Calculated properties

1. Pb3 Se4 Sn1 (R-3m, #166), -1% biaxial strain in the (0001) plane: GW (G0W0 from r²SCAN) theoretical direct band gap 0.381 eV
2. ZnBiI (Cmcm), +0.8% uniaxial strain along [001]: PBEsol0 (remark: doubtful) theoretical direct band gap 1.020 eV
3. Cd1 Pb3 S1 Se3 (Imm2, #44), -0.5% biaxial strain in the (001) plane: hybrid DFT (HSE06) theoretical direct band gap 1.570 eV
4. Hg3 K3 Rb3 Se1 Te2 (Imm2, #44), at 3 GPa: hybrid DFT (HSE06) theoretical direct band gap 2.575 eV
5. Ba2 Br2 Mg1 S2 (I4/mmm, #139): DFT (r2SCAN) theoretical direct band gap 3.337 eV
6. CdAs2 (I4122): M06-HF theoretical direct band gap 5.366 eV
7. T′-La2PdO4 (I4/mmm), on the lattice of La2CuO4: hybrid DFT (HSE06) (remark: doubtful) theoretical direct band gap 1.527 eV
8. BeAg2HfTe3Se (P1): PBE0 theoretical direct band gap 2.908 eV
9. As1 Br6 Cs2 Na1 (Fm-3m, #225), on the lattice of Cs2NaInBr6: sX-LDA theoretical direct band gap 3.075 eV
10. Au2 F8 Mg1 (C2/m, #12): HSE06+D3(BJ) theoretical direct band gap 3.983 eV
11. Al3 As2 P1 (P3m1, #156), -1% uniaxial strain along [1-100]: hybrid DFT (HSE06) theoretical direct band gap 3.038 eV
12. Bi1 S3 Se1 Tl2 Y1 (Pm, #6): DFT (r2SCAN) theoretical direct band gap 1.601 eV
13. ordered Sc0.25Ga0.5Al0.25N (Cmmm, #65): TPSS theoretical direct band gap 0.566 eV
14. Al2O3 (R3m), +3% biaxial strain in the (0001) plane: vdW-DF3-opt2 theoretical direct band gap 3.531 eV [measured: unstrained Al2O3 (R-3c): band gap = 8.8 eV]
15. B1 Cl1 Se1 (Amm2, #38), -1% uniaxial strain along [010]: HSE06+D3 theoretical direct band gap 2.897 eV, ΔE vs. the undeformed cell 0.142 meV/atom, stress along the uniaxial loading direction (positive for tension) -0.113 GPa
16. half-Heusler YPdSb: r²SCAN+SOC theoretical direct band gap 0.961 eV
17. ordered PtI0.5Br1.5 (P1, #1), -3% biaxial strain in the (001) plane: DD-RSH-CAM theoretical direct band gap 3.023 eV
18. ordered Hf0.25Zr0.75O2 (C222, #21): ωB97X theoretical direct band gap 10.88 eV
19. yttrium orthoaluminate (Pnma, #62), at 9 GPa: DFT (LDA) theoretical direct band gap 5.758 eV
20. Bi1 I3 Zn3 (Pm, #6): hybrid DFT (HSE06) theoretical direct band gap 1.096 eV
21. Al4 As6 B1 Ga1 (Cm, #8), on the lattice of GaAl4BP6: hybrid DFT (HSE06) theoretical direct band gap 1.459 eV
22. Cs1 O2 Sb1 (C2/c, #15), on the lattice of RbSbO2: DD-PBE0 theoretical direct band gap 4.105 eV
23. Ba2ZnSeO6 (Fm-3m), -1.2% biaxial strain in the (001) plane: r²SCAN+D3(BJ) theoretical direct band gap 0.227 eV
24. rhombohedral aluminum carbide, +2% uniaxial strain along [11-20]: hybrid DFT (HSE06) theoretical direct band gap 2.873 eV